First-principles data

r2SCAN, for the best-conducting or the mean polarisation run on La₆Sr₂₁O₂₆ [P1] finished: photon energy at which transitions between bands give an ε2 of 1 for the best-conducting or the mean polarisation = 0.36 eV
DFT (r2SCAN) run on YLa₃Si₈ [P4̄m2] finished: bulk modulus = 83 GPa
DFT (r2SCAN) run on Sc₂CdO₄ [Pnma] finished: electronic permittivity by r2SCAN = 4.73
vdW-DF3-opt2 run on Pt₅TeSe₃ [P3m1] finished: density = 12.26 g/cm³, energy above competing phases = 113 meV/atom, states at Fermi level = 0.58 per eV per atom
DFT (r2SCAN) run on ZnSe [P4₂/mnm] finished: net moment = 0.0 μB per atom
DFT (r2SCAN) run on La2InO [P4/nmm] finished: net moment = 0.0 μB per atom
r2SCAN+U run on NiMg₁₁O₁₂ [P4/mmm] finished: density = 3.86 g/cm³, energy above competing phases = 0 meV/atom
a Pourbaix diagram (r2SCAN, with tabulated energies of ions and oxides) run on Hf₅Sc₂N₈ [I4/mmm], pH: 7 finished: driving force to decompose in water at pH 7 and 1.23 V = 3.62 eV per atom, share of its atoms other than O and H that dissolve or leave as gas at pH 7 and 1.23 V = 53 %, volume of the solids with oxygen that it turns into at pH 7 and 1.23 V, over its own = 1.3
DFT-PBEsol run on AlGaAuAgTe₄ [I4̄], temperature: 300 finished: lattice thermal conductivity along c at 300 K by the Boltzmann equation in PBEsol = 0.94 W/(m K)
DFT (r2SCAN) run on Sc5As4Te [Immm] finished: volume = 21 Å³ per atom
Boltzmann equation in r2SCAN run on ThZnN₂ [Pnma] finished: mean width of the phonons, as a share of their frequency, at 300 K by the Boltzmann equation in r2SCAN = 9.00 %
anisotropic Eliashberg theory in r2SCAN run on NbTi₃C₄ [I4/mmm] finished: superconducting temperature by anisotropic Eliashberg theory in r2SCAN = 1.0 K
r2SCAN+rVV10 run on CdGe6Te7 [R3] finished: net moment = 0.0 μB per atom
Boltzmann equation in the hybrid HSE06 run on Sc₂LaBaTlSe₂S₄ [Cc] finished: share of the lattice thermal conductivity that is tunnelling between modes in HSE06 at 300 K = 35 %, ratio of the best direction's lattice thermal conductivity to the worst's at 300 K by the Boltzmann equation in HSE06 = 1.95, lattice thermal conductivity in its worst direction at 300 K by the Boltzmann equation in HSE06 = 0.47 W/(m K), mean width of the phonons, as a share of their frequency, in HSE06 at 300 K = 3.6 %, mean lattice thermal conductivity at 300 K by the Boltzmann equation in HSE06 = 0.65 W/(m K)
r2SCAN+rVV10 run on SnAl₃KP₄ [P3m1] finished: lattice thermal conductivity along a at 300 K by the Boltzmann equation in r2SCAN = 15.70 W/(m K), lattice thermal conductivity along b at 300 K by the Boltzmann equation in r2SCAN = 15.70 W/(m K), lattice thermal conductivity along c at 300 K by the Boltzmann equation in r2SCAN = 1.53 W/(m K), free path beyond which half of the heat is carried at 300 K by the Boltzmann equation in r2SCAN = 32.0 nm, mean lattice thermal conductivity with one isotope of each element at 300 K by the Boltzmann equation in r2SCAN = 11.25 W/(m K), share of the heat-carrying phonons' scattering that is by four-phonon collisions at 300 K by the Boltzmann equation in r2SCAN = 9.3 %
hybrid DFT (HSE06) run on Al2CS [I-42d] finished: theoretical band gap = 2.5 eV
DFT (r2SCAN) run on HfZr3N4 [P3m1], (01-12) surface finished: surface energy = 2.1 J/m²
r2SCAN+U run on CdMn7In16O32 [P-43m], temperature: 300, grain: 50 finished: share of the heat-carrying phonons' scattering that is by four-phonon collisions at 300 K by the Boltzmann equation in r2SCAN+U = 3.9 %, free path beyond which half of the heat is carried at 300 K by the Boltzmann equation in r2SCAN+U = 261.7 nm, share of the lattice thermal conductivity in r2SCAN+U at 300 K that is left in grains of 50 nm = 26 %
DFT (r2SCAN) run on Tc₅YSi [Amm2] finished: density = 8.55 g/cm³, energy above competing phases = 167 meV/atom, cohesive energy = 5.90 eV/atom, states at Fermi level = 1.14 per eV per atom
optB86b-vdW run on MoHf₂Te₂ [I4/mmm] finished: depth of a free layer's highest filled level below the vacuum's = 4.04 eV, step in the vacuum level across a free layer = 0.00 eV, theoretical excess of a free layer's band gap over the crystal's = 0.00 eV, net moment of a free layer = 0 μB per nm², exfoliation energy = 31.3 meV/Å²
r2SCAN+rVV10 run on AlCdCsAs₂ [Pnma], (010) surface plane finished: surface energy = 0.5 J/m²
r2SCAN+rVV10 run on Y₃SrTe₃I₂ [P3m1] finished: volume = 33 Å³ per atom
DFT (r2SCAN) run on AlRu₂Fe₂Si₃ [Pn3̄m] finished: density = 7.67 g/cm³, cohesive energy = 5.39 eV/atom, states at Fermi level = 0.183 per eV per atom
hybrid DFT (HSE06) run on SnGa₃LiP₄ [P6₃mc] finished: theoretical band gap = 1.8 eV